Computed values

At the SevenNet-0 (machine-learned potential) level, Ni in Fm-3m (+0.75% biaxial strain in the (001) plane) shows a ΔE vs. the undeformed cell of 0.850 meV per atom and a direction-averaged in-plane stress σ$_{ip}$ (positive for tension) of 1.653 GPa.
According to DFT-PBE, Si$_{2}$GeN$_{4}$ in P2$_{1}$/m, No. 11 has a V/N of 11.3 Å³ per atom.
At the DFT-PBEsol level, AgAuSe in Cmcm, No. 63 shows a formation energy per atom of 0.07 eV per atom.
According to DFT-PBEsol, AlSb in Pa$\bar{3}$, No. 205 has a V/N of 26.6 Å³ per atom. As measured, AlSb (F-43m) has a volume of 28.86 Å³/atom (diffraction).
According to DFT-HSE06, a sheet of ordered GaTe$_{0.5}$Se$_{0.5}$ (remark: doubtful) has an IP of 5.66 eV.
At the DFT-r2SCAN level, cubic perovskite PbSnO$_{3}$ in Pm$\bar{3}$m, No. 221 (remark: without LO-TO splitting) shows an ω$_{max}$(Γ) of 698 1/cm.
According to SevenNet-l3i5 (machine-learned potential), rhombohedral perovskite CsGeCl$_{3}$ ((0001) plane strained biaxially by +0.75%) has a V/N of 35.1 Å³ per atom.
At the DFT-PBE level, a sheet of TiOCl (biaxial strain ε$_{∥}$ = -1.2%) shows a vacuum work function of 5.13 eV.
According to DFT-PBEsol, a sheet of Sn$_{2}$SO (remark: doubtful) has an IP of 5.11 eV.
At the DFT-PBE level, La$_{2}$YTaO$_{7}$ in Cmmm, No. 65 (remark: doubtful) shows an average electron effective mass of 0.74 m_e.
At the PET-MAD-S 1.6 (machine-learned potential) level, B27 TiSi (under uniaxial strain of +3% in the [100] direction, other dimensions fixed) shows a ΔE vs. the undeformed cell of 8.799 meV per atom and a longitudinal stress in uniaxial tension (+) or compression (−) of 6.268 GPa.
According to DFT-PBEsol, TaV$_{3}$Si$_{3}$Ge in Pmm2, No. 25 (with the lattice vectors of TaTi$_{3}$Si$_{3}$Ge) has a mean nearest-neighbour distance of 2.554 angstrom and a mean distance d$_{avg}$ of the 12 nearest atoms from the V site of 2.774 angstrom.